Calculated properties

Crystal  Space group  System  Theory  Remark  Result  measured
monoclinic Ag2CO3  -  at a pressure of 7.5 GPa  PBEsol  -  lowest optical phonon frequency at Γ (imaginary shown as negative) 20.24 cm^-1  -
hexagonal CaCu2Al3  P6/mmm, #191  -  r2SCAN  -  calculated band gap 0.0 eV  -
orthorhombic KAuSeS  Pmc2_1, #26  -  PBEsol  -  aggregate compressional wave velocity V_P 2.699 km/s; transverse sound velocity v_t of the polycrystalline aggregate 1.450 km/s; elastic Debye temperature θ_D 163.5 K  -
monoclinic FrBrCl  C2/m, #12  at a pressure of 1 GPa  r2SCAN  -  lowest optical phonon frequency at Γ (imaginary shown as negative) 18.69 cm^-1; ε_∞ (isotropic average) 3.335; directionally averaged long-wavelength refractive index 1.826  -
monoclinic Ba2N2F  C2/c, #15  -  r2SCAN  without LO-TO splitting  ω_max(Γ) 1315 cm^-1  -
CoRh2Ir  I-4m2  -  SCAN  -  DOS within ~0.2 eV of E_F 0.832 states/eV per atom; mean Fermi speed 4.219 10⁵ m/s; spin polarisation near the Fermi level -11.95 %; maximum site-projected spin moment 2.064 μ_B  -
Mg4Se7O  R3  -  PBEsol  doubtful  ε_∞ (isotropic average) 8.602; directionally averaged long-wavelength refractive index 2.933  -
rhombohedral ordered Si0.25Ge0.75  R3m, #160  biaxially strained by +1.5% in the (0001) plane  Tersoff (force field)  -  cell volume per atom 22 Å³/atom  -
triclinic In2Ga4NP4As  P1, #1  -  r2SCAN  without LO-TO splitting  ω_max(Γ) 542 cm^-1  -
CaGa3  Pm-3m  -  PBEsol  -  elastic Debye temperature θ_D 326.9 K  -
monoclinic ordered In0.25Al0.75As0.25Sb0.75  Cm, #8  -  HSE06  -  calculated band gap 1.0 eV  -
orthorhombic RhPt2Zn  Cmmm, #65  biaxially strained by -1.5% in the (001) plane  r2SCAN  -  lowest optical phonon frequency at Γ (imaginary shown as negative) 70.33 cm^-1  -
hexagonal BaAg2Al3  P6/mmm, #191  -  PET-OMat-S (machine-learned potential)  -  bulk elastic modulus 62 GPa  -
tetragonal Sr3Cr2O6  I4/mmm, #139  -  PBEsol+DMFT  -  largest lasting magnetic moment of any d shell in the paramagnetic regime 2.873 μ_B; maximum instantaneous local moment of a d shell 3.026 μ_B  -
rhombohedral ordered Rb2Se0.5Te0.5  R-3m, #166  -  PET-OMat-S (machine-learned potential)  -  cell volume per atom 49 Å³/atom  -
tetragonal Zn2SiTe4  I-42m, #121  -  PBEsol  -  second-order elastic constant C33 47.91 GPa; second-order elastic constant C44 29.35 GPa; largest normal-mode wavenumber at the simulation cell's Brillouin-zone center 350.8 cm^-1; Poisson's ratio (Voigt–Reuss–Hill average) 0.260; aggregate compressional wave velocity V_P 3.275 km/s; transverse sound velocity v_t of the polycrystalline aggregate 1.865 km/s  -
Ti2TaGeSi5  C2  -  optB88-vdW  -  formation enthalpy -0.3 eV atom⁻¹  -
orthorhombic W3Mo6MnCr2  Imm2, #44  -  r2SCAN  -  formation enthalpy 0.1 eV atom⁻¹  -
Hf3Zn  P4/mmm  -  HSE06  -  bulk elastic modulus 112 GPa  -
Ni7Ag  Fm-3m  -  r2SCAN  -  mass per unit volume 9.468 g cm⁻³; mean distance to the closest neighbouring atom 2.524 Å; unit cell dimension a 7.139 Å; mean bond length between the Ni site and its 12 nearest neighbours 2.524 Å  -
rhombohedral TlGaPAs  R3m, #160  -  PET-MAD-S 1.6 (machine-learned potential)  -  bulk elastic modulus 60 GPa  -
tetragonal GaAl4N2P3  I-4m2, #119  under biaxial strain of +1.6% in the (001) plane, other dimensions fixed  PET-OMat-S (machine-learned potential)  -  lowest optical phonon frequency at Γ (imaginary shown as negative) 95.06 cm^-1  -
monoclinic ordered Mg0.25Cd0.25Hg0.25Zn0.25Te  Pm, #6  -  PBEsol  -  aggregate compressional wave velocity V_P 3.252 km/s; transverse sound velocity v_t of the polycrystalline aggregate 1.605 km/s; elastic Debye temperature θ_D 168.3 K  -
trigonal LiScSTe  P3m1, #156  -  PBEsol  -  lowest optical phonon frequency at Γ (imaginary shown as negative) 111.4 cm^-1  -
NaVCl6  R-3  -  r2SCAN  doubtful  orientationally averaged effective hole mass (harmonic average) 2.852 mₑ  -
tetragonal MoPt2Ni  P4/mmm, #123  -  HSE12s  -  cell volume per atom 14 Å³/atom  -
BiPO4  Cmcm  at 2 GPa  HSE06  -  calculated band gap 5.1 eV  BiPO4 (phase not stated) at ambient pressure: band gap 4.2 eV (approximate value)
monoclinic ordered Cd0.5Hg0.5S0.5Te0.5  Cm, #8  -  PBEsol  -  lowest optical phonon frequency at Γ (imaginary shown as negative) 21.48 cm^-1  -
hexagonal MoN2  P6_3/mmc, #194  at a pressure of 15 GPa  r2SCAN  -  relative volume variation -4.003 %  -
tetragonal In2SnS  I-42d, #122  biaxially strained by -1.5% in the (001) plane  PBEsol  without LO-TO splitting  ω_max(Γ) 231 cm^-1  -
hexagonal Zr4GeC2As  P-6m2, #187  -  HSE06  -  cell volume per atom 16 Å³/atom  -
tetragonal ordered Mg0.5Zn0.5Ag  P4/mmm, #123  -  PBEsol  -  cell volume per atom 16 Å³/atom  Mg0.5Zn0.5Ag (Fm-3m): volume 16.78 Å³/atom (diffraction)